Calculated properties

OFR2 gives cubic Mn₃Sn (Fm3̄m) (uniaxial strain ε = -1.5% along [001]) (remark: not the ground state) an average DOS within approximately ±0.2 eV of the Fermi level of 0.716 states/eV per atom, a mean carrier speed at the Fermi energy of 2.329 10⁵ m/s, a near-E_F spin polarization of 48.01 %, a largest local spin magnetic moment μ_spin of 3.048 μ_B, an energy relative to the unstrained structure of -0.316 meV atom⁻¹ and a uniaxial stress (+ tensile, − compressive) of -0.309 GPa. Experimentally, unstrained Mn3Sn (P63/mmc) has an ordered moment of 3 μB (for Mn, by neutron diffraction).
DFT-HSE06 predicts that Co2NiCu (P4mm) has a calculated band-gap energy of 0.00 eV.